* Ba4Zn2PNAs2 (Pm, no. 6), (001) plane strained biaxially by -1%: BLYP+D3(BJ) calculated band gap 0.62 eV
* MnFePtNi5 (Amm2, no. 38): HSEsol calculated band gap 0.00 eV
* NbV3Se6Te2 (P3m1, no. 156), at the lattice parameters of NbZr3Se6Te2: r2SCAN+D3(BJ) calculated band gap 0.00 eV
* NiAs-type MgS (P6_3/mmc, no. 194): evGW@r2SCAN calculated band gap 5.69 eV
* In2Al2SeS3 (Cm, no. 8), ordering with Cm symmetry, 40% of pairs unlike: r²SCAN calculated band gap 0.00 eV
* CTe2 (Cmce, no. 64): HSE06 calculated band gap 0.88 eV
* B2 IrAl (Pm-3m), -0.75% biaxial strain in the (111) plane: HSE06 calculated band gap 0.00 eV
* ScAlSi2 (P-3m1), on the lattice of YAlSi2: r2SCAN+SOC calculated band gap 0.00 eV
* PdCu2Zn2 (R-3m, no. 166): r2SCAN+SOC calculated band gap 0.00 eV
* Mn4FeRu3Ni4Ga4 (P-43m, no. 215), +1.5% uniaxial deformation along [111]: PBEsol calculated band gap 0.00 eV
* GeSb2Se4, 2D slab: GW (G0W0@r2SCAN) calculated band gap 0.58 eV
* HfTa2S2Se4 (P3m1, no. 156), (0001) plane strained biaxially by +3%: HSE06+D3(BJ) calculated band gap 0.00 eV
* CrNi3As2 (Ibam, no. 72), at the lattice parameters of CrPd3As2: PBEsol+DMFT calculated band gap 0.00 eV
* BaPbHf2O6 (Pmm2, no. 25): LDA calculated band gap 3.47 eV
* LaMnSbO6 (P312, no. 149), (0001) plane strained biaxially by +1%: HSE06 calculated band gap 4.02 eV
* BiSBr (P3m1): HSEsol calculated band gap 2.22 eV; vs expt.: BiSBr (Pnma): band gap 1.95 eV (experimental value quoted from Springer Materials)
* PtCu3Al4 (Im-3m, no. 229): LDA calculated band gap 0.00 eV
* C12H14N4O6Zn (P-1, no. 2): rVV10 calculated band gap 2.39 eV
* Bi2Ir2O7 (Fd-3m, no. 227): TPSS calculated band gap 0.00 eV; vs expt.: band gap 0 eV (a metal, no gap)
* N (Pa-3, no. 205): HSE06+D3(BJ) calculated band gap 9.39 eV; vs expt.: N2 (Pa-3): optical gap 8.5 eV (film, 6 K, VUV absorption)
* CsKH2Cl4 (I422): HSE06 calculated band gap 6.55 eV
* Pb2HgSnSe2S2 (Pm, no. 6): r²SCAN calculated band gap 0.00 eV
* LiNaBi2Te4 (P2/m): HSE06 calculated band gap 1.58 eV
* HfZr2S6 (P-31m): PBE0 calculated band gap 2.42 eV
* Sn2BiGaSe2S3 (Cm, no. 8): PBEsol calculated band gap 0.42 eV
* MgZr4N5 (Immm, no. 71), (001)-plane biaxial strain: +3%, cell clamped out of plane: r2SCAN+SOC calculated band gap 0.00 eV
* SrMg2Te3 (P-3m1, no. 164): PBEsol calculated band gap 1.06 eV
* MnFeNi6 (P4/mmm, no. 123), pressure: 8 GPa: r²SCAN calculated band gap 0.00 eV
* MgAu2Ga (Fm-3m, no. 225): r2SCAN+D4 calculated band gap 0.00 eV
* fcc Ar (Fm-3m), at 2 GPa: HSE06+D3 calculated band gap 10.60 eV; vs expt.: Ar (fcc, Fm-3m) at ambient pressure: band gap 14.2 eV
* HgSe (P3_221, no. 154), +0.8% uniaxial deformation along [1-100]: TASK calculated band gap 2.08 eV; vs expt.: unstrained HgSe (F-43m): band gap 0.0 eV (zero-gap material)
* beta-MgMoO4 (C2/m), -2.25% biaxial strain in the (001) plane, other dimensions held: PBEsol0 calculated band gap 6.01 eV; vs expt.: MgMoO4 (C2/m): optical gap 4.97 eV (the energy at which the edge's Urbach tails converge, from 100 to 500 K, by optical absorption, on a single crystal)